Simulation summary

Compound; Symmetry; Case; Method; Result; lab value
LaCrF6; R-3m; -; r2SCAN+U; volume 12.2 Å³/atom; -
SiSBr2; P21/c; -; r2SCAN+D4; net magnetic moment μ 0.00 μB per atom; -
Sr2BaSb2; P-3m1; -; PBE; formation energy per atom -1.05 eV/atom; -
ZnNaSb; P-6m2; -; HSE06; net magnetic moment μ 0.00 μB per atom; -
ilmenite AgSbO3; R-3; -; DD-RSH-CAM with spin-orbit coupling; calculated excess of the smallest direct bandgap over the fundamental bandgap at the DD-RSH-CAM level 0.03 eV; -
BiTl2Cs2; I4/m; -; PBE; calculated E_g 0.15 eV; -
V3HC2O2; R-3m; -; PBE; net magnetic moment μ 0.00 μB per atom; -
CdMgK2Br6; Pmn2_1; -; G0W0@r2SCAN, before the exciton; calculated G0W0 band gap without excitonic effects 5.68 eV; -
Heusler AlTiCu2; -; -; PBE; "crystallographic density D_x 6.10 g/cm³; E_compound − E_competing phases -57 meV atom⁻¹; cohesive energy (E_coh) 4.25 eV/atom; electronic density of states at the Fermi level N(E_F) 0.44 per eV per atom"; -
ScGdO3; Pnma; -; r2SCAN; volume 12.5 Å³/atom; volume = 12.47 Å³/atom (diffraction)
LiMoF4; P2/m; -; r2SCAN+U; formation energy per atom -2.83 eV/atom; -
Ta3Co2PtSn3; Imm2; -; r2SCAN; volume 18.3 Å³/atom; -
Mo2BiLiO8; I-4; -; r2SCAN+rVV10; "crystallographic density D_x 5.92 g/cm³; E_compound − E_competing phases -1 meV atom⁻¹; cohesive energy (E_coh) 5.31 eV/atom"; -
ZnPt2Mo; Pmma; spin polarisation off; r2SCAN; volume 14.7 Å³/atom; -
Co7Mg; Im-3m; -; r2SCAN; "maximum local moment m_max 2.09 μB; μ_0M 1.62 T; abs((N_↑ − N_↓)/(N_↑ + N_↓)) at E_F 51 %; min(E_non-FM) − E_FM 162 meV per magnetic atom"; -
ZnHgTe2; I-42d; -; HSE06; calculated E_g 1.05 eV; -
VP4; C2/c; -; r2SCAN; formation energy per atom -0.45 eV/atom; -
BeCu; Pm-3m; -; r2SCAN+rVV10; "crystallographic density D_x 6.35 g/cm³; E_compound − E_competing phases -1 meV atom⁻¹; cohesive energy (E_coh) 4.12 eV/atom; electronic density of states at the Fermi level N(E_F) 0.23 per eV per atom"; -
Cs2ThI3Cl3; R3m; -; r2SCAN; "crystallographic density D_x 4.10 g/cm³; E_compound − E_competing phases 18 meV atom⁻¹; cohesive energy (E_coh) 3.72 eV/atom"; -
CuBaAs; P6_3/mmc; -; r2SCAN+rVV10; volume 24.7 Å³/atom; -
fluorite ThO2; -; -; r2SCAN+U; volume 14.7 Å³/atom; volume = 14.63 Å³/atom (diffraction)
ZrCe2O6; P-3m1; -; r2SCAN; volume 12.6 Å³/atom; -
SnThOS2; P4/nmm; compare: mixture; LDA; "volume V calculated within the local density approximation (LDA) 19.67 Å³/atom; energy of formation ΔE_f (DFT-LDA) -2.134 eV/atom"; -
CrZrF6; P-1; -; r2SCAN+rVV10; "maximum local moment m_max 3.12 μB; μ_0M 0.00 T; min(E_non-FM) − E_FM -1 meV per magnetic atom"; -